Calculated properties

TiO2 (P3121, no. 152)
functional: MACE-MPA-0+D3(BJ) (machine-learned potential)
V/N: 18.7 Å3/atom
experiment: TiO2 (P42/mnm): volume = 10.40 Å³/atom (diffraction)

rock-salt AgCl (Fm-3m), +0.8% biaxial strain in the (111) plane
functional: MACE-MPA-0 (machine-learned potential)
minimum optical phonon frequency ω_min at the Γ point (imaginary modes negative): 82.68 1/cm

SnSiO4 (P21, no. 4), (010) in-plane biaxial strain of -0.5%
functional: DFT (PBEsol)
unit-cell parameter a: 5.304 Å
cell parameter along the b axis: 4.243 Å
lattice parameter c: 7.769 Å
crystallographic density Dx: 4.004 g cm⁻³
mean nearest-neighbour distance: 1.744 Å
distance from tin to the closest atom in its first coordination shell: 1.938 Å

AlGaCu2O4 (P-3m1, no. 164), lattice parameters set to Cu2InAlO4 values
functional: r2SCAN meta-GGA
calculated lowest direct bandgap: 1.766 eV

SnCuSrO4 (I4mm, no. 107), lattice parameters set to CaCuSnO4 values
functional: WC
calculated bandgap energy: 0.00 eV

HfSn2GeAs4 (Cm, no. 8)
functional: PET-OMAD-S (machine-learned potential)
minimum optical phonon frequency ω_min at the Γ point (imaginary modes negative): -54.48 1/cm

wurtzite ZnTe (P63mc, no. 186), (0001) in-plane biaxial strain of +2.4%
functional: DFT (PBE)
E_strained − E_unstrained: 9.211 meV per atom
half-trace of the in-plane stress tensor (compression negative): 2.070 GPa

Y2O3 (P6/mmm, no. 191), P321 starting geometry
functional: SevenNet-0 (machine-learned potential)
V/N: 18.9 Å3/atom
experiment: Y2O3 (Ia-3): volume = 14.81 Å³/atom (diffraction)

wurtzite GaN (P63mc)
functional: CHGNet 0.3.0+D3(BJ) (machine-learned potential)
V/N: 11.5 Å3/atom
experiment: volume = 11.52 Å³/atom (diffraction)

ZrTiGe2 (Amm2)
functional: DFT (PBEsol)
density of states within about 0.2 eV of the Fermi energy: 0.439 states/eV per atom
average electron speed at the Fermi level: 3.538 10⁵ m/s

AlB2N3 (C2/m, no. 12)
functional: HSE06@PBE
calculated lowest direct bandgap: 4.396 eV

PbTi2SnO6 (P4/mmm), at 1.5 GPa
functional: PET-OMat-S (machine-learned potential)
V/N: 12.3 Å3/atom

NbCsO3 (Amm2, no. 38)
functional: HSE06@PBE
calculated lowest direct bandgap: 6.077 eV

SrBa3O4 (Pm-3m, no. 221), under +1.5% shear between [110] and [001]
functional: DFT (PBE)
calculated lowest direct bandgap: 2.188 eV

SnCN2H5Br3 (Amm2, no. 38)
functional: HSE06@PBE
calculated lowest direct bandgap: 1.375 eV

BiScO3 (P3m1)
functional: DFT (PBEsol)
minimum optical phonon frequency ω_min at the Γ point (imaginary modes negative): 98.68 1/cm
mean electronic dielectric constant ε∞: 7.055